Formula & Space group & Case & Method & Remark & Result & measured \\
\hline
Zr2WMoN4 & Cm, #8 & under biaxial strain of -0.5% in the (001) plane & PET-OMAD-S (machine-learned potential) & - & average volume per atom 10.9 A^3/atom & - \\
B2 NiAl & - & - & DFT (LDA) & - & B0 186 GPa & bulk modulus = 158 GPa \\
tetragonal ZrO2 & - & - & DFT (LDA) & - & electron effective mass m* 0.74 m_e & - \\
MoRu3 & P3m1, #156 & +2% [0001] uniaxial strain & DFT-r2SCAN & - & average Poisson strain -0.436 % & - \\
HfMoCo2Si2 & Pmc21, #26 & - & SevenNet-0 (machine-learned potential) & without LO-TO splitting & top zone-centre optical mode 394 cm^-1 & - \\
InB4As5 & R3m, #160 & - & rev-vdW-DF2 & doubtful & N(E) within ~0.2 eV of EF 0.242 states/eV per atom & - \\
Li2HgGeO4 & C2221, #20 & - & DFT-PBEsol & - & average volume per atom 12.6 A^3/atom & - \\
CuAlSi2O6 & C2/c, #15 & - & MACE-MPA-0 (machine-learned potential) & - & Voigt–Reuss–Hill shear modulus 27.06 GPa; Young's modulus (Voigt–Reuss–Hill average) 70.30 GPa & - \\
B3P2As & I-4m2 & +1% uniaxial strain along [100], other dimensions held & GFN1-xTB (tight binding) & without LO-TO splitting & top zone-centre optical mode 756 cm^-1 & - \\
cubic PbTiO3 & - & - & AM05 & - & average volume per atom 12.2 A^3/atom & PbTiO3 (P4mm): volume = 12.63 Å³/atom (diffraction) \\
Zr2N2O & Cc, #9 & - & DFT-PBEsol & - & average volume per atom 12.7 A^3/atom & - \\
MgPb2TeO6 & I4/mmm, #139 & - & PET-OMat-S (machine-learned potential) & - & average volume per atom 13.2 A^3/atom & MgPb2TeO6 (Fm-3m): volume = 12.79 Å³/atom (diffraction) \\
rhombohedral Sb & - & under 4.5 GPa & revTPSS & - & average volume per atom 27.6 A^3/atom & Sb (R-3m) at ambient pressure: volume = 30.21 Å³/atom (299 K, diffraction) \\
Ni3Te2 & P21/m, #11 & under biaxial strain of +1% in the (001) plane & rSCAN & - & N(E) within ~0.2 eV of EF 0.772 states/eV per atom & - \\
NbSi4C5 & P3m1, #156 & - & PET-MAD-S 1.6 (machine-learned potential) & - & average volume per atom 11.1 A^3/atom & - \\
Ti2PtNiSi4 & Pm, #6 & - & WC & - & N(E) within ~0.2 eV of EF 0.605 states/eV per atom & - \\